Computed values

At the r2SCAN meta-GGA level, matlockite-type strontium fluorochloride in P4/nmm shows a theoretical E_g of 6.52 eV.
According to r2SCAN meta-GGA, LaHfCo6B4 in Pmmm (remark: the magnetic order is undecided) has a largest site-resolved magnetic moment of 0.64 μ_B, a J_s of 0.01 T and a magnitude of the spin polarisation P at the Fermi energy of 22 %.
According to r2SCAN+rVV10 with independent particles and HSE06's gap, where absorption reaches 1 per μm, Ag3Au3Sb2S6 in P1 (gap: HSE06, wavelength: 589, thickness: 500) (remark: by direct transitions alone, 0.55 eV above the indirect gap) has an optical absorption edge taken at α = 1 μm⁻¹ of 2.17 eV.
According to DFT (PBE), B6 Ca1 Ni12 in R-3m has a ρ_calc of 6.92 g/cm³, an energy above the lowest-energy combination of other phases of -52 meV per atom, a cohesive energy E_c of 5.44 eV atom⁻¹ and a DOS at E_F of 0.49 per eV per atom.
At the an optimally tuned hybrid (PBE-based, with a spin-orbit correction) level, TlLuHgSe3 in Cmcm shows a theoretical direct–fundamental bandgap difference (optimally tuned hybrid functional) of 0.15 eV.
At the r2SCAN meta-GGA level, NaUAsO6 in P312 shows an E_f of -2.20 eV atom⁻¹.
According to r2SCAN meta-GGA, B2 Nb2 Ni1 in P4/mbm has an atomic volume of 11.2 Å³ per atom.
At the DFT (PBE) level, Co1 Fe1 Sc1 in Cmcm shows an E_f of -0.32 eV atom⁻¹.
At the PBEsol+DMFT at 600 K level, LiNiFeO4 in P2/m (double counting: following, kelvin: 600) shows a magnetic-ion PDOS normalized to the total DOS at the poorer DMFT gap edge (0 when the gap is absent or determined by a wide band) of 1 %.
At the r2SCAN+rVV10 level, strontium thiogallate in Cccm shows a ρ_calc of 3.61 g/cm³, an energy above the lowest-energy combination of other phases of 14 meV per atom and a cohesive energy E_c of 4.27 eV atom⁻¹.
According to r2SCAN+rVV10, Br3 Eu1 Rb1 in Pnma has an atomic volume of 36.8 Å³ per atom.
At the r2SCAN meta-GGA level, NaCl-type gadolinium bismuthide shows a net magnetic moment μ of 0.00 μB per atom.
At the r2SCAN+U+rVV10 level, VO(AsO4) in P4/n shows a ρ_calc of 4.17 g/cm³ and an energy above the lowest-energy combination of other phases of 8 meV per atom.
According to G0W0 from r2SCAN, Ba2 Rh1 Se6 Ta1 in P-3m1 (start: r²SCAN) has a smallest direct quasiparticle gap from G0W0 on top of r2SCAN of 1.19 eV and an energy of the minimum direct gap above E_g in r²SCAN-based G₀W₀ of 0.00 eV.
At the r2SCAN+rVV10 level, HgSc2Se4 in P-3m1 shows a ρ_calc of 5.46 g/cm³, an energy above the lowest-energy combination of other phases of 91 meV per atom and a cohesive energy E_c of 4.25 eV atom⁻¹.
At the DD-RSH-CAM with spin-orbit coupling level, F6 In1 Na1 Tl2 in Fm-3m shows a theoretical E_g of 7.03 eV.
According to DD-r2SCANH with spin-orbit coupling, ZB gallium arsenide has an offset of the lowest direct gap above the band gap computed with DD-r²SCANH of 0.00 eV.
At the r2SCAN meta-GGA level, Ba2CuO3 in Immm shows a ρ_calc of 6.28 g/cm³, an energy above the lowest-energy combination of other phases of -26 meV per atom and a cohesive energy E_c of 4.94 eV atom⁻¹.
According to HSE06 hybrid DFT, In1 Li1 Si1 Te4 in I-4 has a theoretical E_g^dir of 2.22 eV.
At the HSEsol level, Ag2PdBr6 in C2/m shows a net magnetic moment μ of 0.00 μB per atom.
At the r2SCAN+rVV10 level, Hg1 Pb4 S5 in Amm2 shows a ρ_calc of 7.52 g/cm³, an energy above the lowest-energy combination of other phases of 29 meV per atom and a cohesive energy E_c of 3.41 eV atom⁻¹.
According to r2SCAN+rVV10, Pt2SnSe6 in P-31m has an atomic volume of 24.1 Å³ per atom.
At the DFT (PBE) level, Cu1 O4 Pd1 Y1 in C2/c shows a net magnetic moment μ of 0.03 μB per atom.
At the DFT (PBE) level, Ca1 N2 Ti1 in Pmmn shows an E_f of -1.40 eV atom⁻¹.
At the r2SCAN+rVV10 level, Nb9 Se1 in P4/m shows a theoretical E_g of 0.00 eV.
At the r2SCAN+U level, monoclinic CuMnO2 shows a ρ_calc of 5.40 g/cm³ and an energy above the lowest-energy combination of other phases of -26 meV per atom. Experimentally, it has a density of 5.46 g/cm³ (crednerite, calculated from X-ray cell).
At the PBEsol+DMFT at 600 K level, Fe1 Na2 O3 in C2/m (double counting: following, kelvin: 600) shows a share of the density of states projected onto magnetic ions at the poorer edge of that gap of 41 %.
At the PBE against the same mixture level, Ba2(BO3)(NO3) in Pmmn (compare: mixture) shows a formation energy from competing phases (GGA-PBE) of 82 meV per atom.
At the HSE06 hybrid DFT level, Ba2LaRuO6 in R-3 shows a largest site-resolved magnetic moment of 1.68 μ_B, a J_s of 0.00 T and an energy by which FM order is favored over the best competing order of -22 meV per magnetic atom. As measured, Ba2LaRuO6 (P-1) has an ordered moment of 1.96 μB (powder, for Ru, neutron diffraction).
According to r2SCAN meta-GGA, Fe2 O8 P2 Rb1 in I-4 has a ρ_calc of 2.70 g/cm³, an energy above the lowest-energy combination of other phases of 50 meV per atom, a cohesive energy E_c of 5.17 eV atom⁻¹ and a DOS at E_F of 0.81 per eV per atom.
At the r2SCAN meta-GGA level, Cu1 Sc1 Sn1 in P63mc shows an atomic volume of 19.1 Å³ per atom.
At the HSE06 hybrid DFT level, delafossite silver indium oxide shows a theoretical E_g of 1.62 eV. In experiments on it, the band gap is 2.05 eV (3-layer polytype, powder, diffuse reflectance).